DFT results

## Fe2Co3Ga in P-3m1
r²SCAN results
crystal density: 8.70 g/cm^3
energy relative to the most stable decomposition products: -5 meV atom⁻¹
crystal binding energy relative to isolated atoms: 4.63 eV atom⁻¹
density of states at the Fermi energy: 0.19 per eV per atom

## Li4Hg3Pb in P4/mmm
r2SCAN+rVV10 results
bulk modulus: 39 GPa

## (150)-oriented β-tungsten monoboride surface
r²SCAN results
work function Φ: 4.73 eV

## 1T-zirconium(IV) selenide in P-3m1
r2SCAN+rVV10 results
ΔEf: -1.57 eV atom⁻¹

## ZnMn2Se4 in Fd-3m
r²SCAN results
maximum magnetic moment on an individual atom: 3.97 μB
saturation magnetic polarisation Js: 0.62 T
abs((N_↑ − N_↓)/(N_↑ + N_↓)) at EF: 100 %
energy of the lowest non-ferromagnetic order relative to the ferromagnetic state: 65 meV per magnetic atom

## Ti3B3N in Cmcm
r²SCAN results
computed band gap Eg: 0.00 eV

## (102)-oriented ordered Mg0.25Zn0.75Se surface in I-42m
r2SCAN+rVV10 results
surface energy γ: 0.56 J/m^2

## (01-12)-oriented Sr3Nb2O8 surface in R-3
r2SCAN+rVV10 results
surface energy γ: 0.81 J/m^2

## HfPtAu in P4/nmm
r²SCAN results
shear modulus G: 72 GPa
Young's modulus of elasticity: 192 GPa

## MnNi3Ga in Cmmm
r²SCAN results
magnetization M: 0.00 Bohr magnetons per atom

## ordered chalcopyrite zinc tin diphosphide
HSE06 results
computed lowest direct bandgap: 1.73 eV
computed Eg^SOC: 1.70 eV
experiment: band gap = 1.64 eV (chalcopyrite, photoelectrochemical measurement), band gap = 1.45 eV (298 K)

## K3VO4 (tripotassium orthovanadate) in I-42m
r²SCAN results
atomic volume: 20.1 A^3/atom
experiment: volume = 17.82 Å³/atom (diffraction)

## Cd(H2PO2)2 (cadmium phosphinate) in C2/c
r2SCAN+rVV10 results
crystal density: 3.13 g/cm^3
energy relative to the most stable decomposition products: 50 meV atom⁻¹
crystal binding energy relative to isolated atoms: 3.85 eV atom⁻¹

## antiperovskite Sc3SnC
the Boltzmann equation for a metal (on r2SCAN's electron-phonon coupling, with PBEsol's spin-orbit correction) results
electron MFP at 300 K: 8.0 nm
ρph(300 K): 25.48 μΩ cm
r2SCAN resistivity of a square wire of width 8 nm at 300 K, including any spin-orbit correction: 58.7 μΩ cm
Drude momentum relaxation time of electrons at 300 K in r2SCAN, with any spin-orbit coupling correction included: 21.3 fs
r2SCAN electrical resistivity anisotropy ratio (max/min, including any SOC correction): 1.00
lowest principal value of ρe-ph at 300 K from r2SCAN with any correction for spin-orbit interaction: 25.48 μΩ cm

## Ba5Nb3O13 in P63/m
PBEsol results
computed lowest direct bandgap: 0.59 eV

## (111)-oriented MnP-type palladium monosilicide surface
r²SCAN results
surface energy γ: 1.28 J/m^2

## NaZnP in P4/nmm
PBEsol, with HSE06's band energies results
share of electron resistivity from LA and TA phonon scattering (nearest 5%): 10 %
electron momentum scattering time: 24 fs
μn from full matrix elements, maximum over axes: 210 cm² V⁻¹ s⁻¹
absolute value of the Seebeck coefficient S at n = 10¹⁸ cm⁻³ (n-type, same model): 350 μV/K
conduction-band density-of-states mass from the HSE06 band structure: 0.46 mₑ
μe ⊥ c (tetragonal, trigonal or hexagonal): 210 cm² V⁻¹ s⁻¹

## Y5Co19P12 in P-62m
r2SCAN, for the best-conducting or the mean polarisation results
remark: above a zero of ε1 at 0.42 eV that is too damped to count
lowest plasmon energy for the electric field along the most conductive direction or averaged over directions: 20.15 eV

## Mo12NiSi3 in Fm-3
r²SCAN results
shear modulus G: 139 GPa
Young's modulus of elasticity: 354 GPa

## V5Ge2B in I4/mcm
r²SCAN results
bulk modulus: 202 GPa

## CuZn2AlTe4 in I-42m
r²SCAN results
phonon thermal conductivity κph in the direction where it is highest, from the Boltzmann equation with r2SCAN at 300 K: 11.34 W/mK

## Sn2O3 (ditin trioxide) in R-3
ensemble Monte Carlo (on r2SCAN's valleys corrected by HSE06) results
remark: still rising where the simulation ends
peak electron drift velocity: 1.23 10⁷ cm/s

## alpha-moly disilicide in I4/mmm
r2SCAN+rVV10, from the optical spectrum results
Drude plasma energy ħω_p: 2.33 eV

## Ba2Au7In12 in P-6
r²SCAN results
width of the hyperbolic energy window: 0.00 eV
C*ab: 2
lightness in CIE L*a*b* colour space: 87
redness (a*): 1
CIELAB yellow-blue coordinate b*: 1
lowest principal plasma energy: 3.17 eV

## ilmenite-type ZnGeO3 in R-3
HSE06 results
κ_lat (a axis, 300 K, HSE06 BTE): 10.17 W/mK
lattice contribution to the thermal conductivity along b at 300 K (Boltzmann transport, HSE06 hybrid functional): 10.17 W/mK
κL along c at 300 K (HSE06, phonon BTE): 6.38 W/mK
thermal-conductivity-weighted median phonon mean free path at 300 K from HSE06 BTE calculations: 37.5 nm
isotopically pure mean κL at 300 K (HSE06, BTE): 9.05 W/mK
HSE06-BTE ratio of four-phonon to total scattering for heat-conducting modes at T = 300 K: 10.3 %

## BaSr2Mn2Si4O14 in C2
r²SCAN results
bulk modulus: 107 GPa

## Mn3GaN in Pm-3m
r²SCAN results
maximum magnetic moment on an individual atom: 3.14 μB
saturation magnetic polarisation Js: 0.64 T
abs((N_↑ − N_↓)/(N_↑ + N_↓)) at EF: 14 %
energy of the lowest non-ferromagnetic order relative to the ferromagnetic state: -108 meV per magnetic atom
experiment: ordered moment = 2.34 μB (cubic, for Mn, 4.2 K)

## MnAl2O4 spinel in Fd-3m
Boltzmann equation in r2SCAN+U results
wave-like tunneling fraction of the lattice thermal conductivity at 300 K from the Boltzmann transport equation with r2SCAN+U: 4.00 %
mean relative phonon linewidth at 300 K (BTE, r2SCAN+U): 1.10 %

## Sr2Rh6P5 in I4/mmm
r²SCAN results
intraband plasma energy at the r2SCAN level: 3.67 eV
r2SCAN resistivity of a square wire of width 8 nm at 300 K: 40.9 μΩ cm
phonon contribution to the resistivity at 77 K (Ziman formula, r2SCAN meta-GGA): 5.09 μΩ cm
r2SCAN Drude scattering time τ at 300 K: 10.9 fs
temperature coefficient of resistivity (TCR) due to electron-phonon scattering at 300 K: 0.372 % per K
r2SCAN electrical resistivity anisotropy ratio (max/min): 2.32

## CuSn2Sb3 in Cc
r²SCAN results
crystal density: 5.81 g/cm^3
energy relative to the most stable decomposition products: 19 meV atom⁻¹
crystal binding energy relative to isolated atoms: 3.00 eV atom⁻¹
density of states at the Fermi energy: 0.05 per eV per atom

## Sc2Rh3In in P-3m1
r²SCAN results
bulk modulus: 160 GPa

## V3B4 in Immm
r²SCAN results
r.m.s. velocity on the Fermi surface: 4.48 10⁵ m/s
a-axis plasma energy ħω_p: 5.21 eV
plasma frequency along the b axis: 4.60 eV
plasma frequency ωp along c: 4.71 eV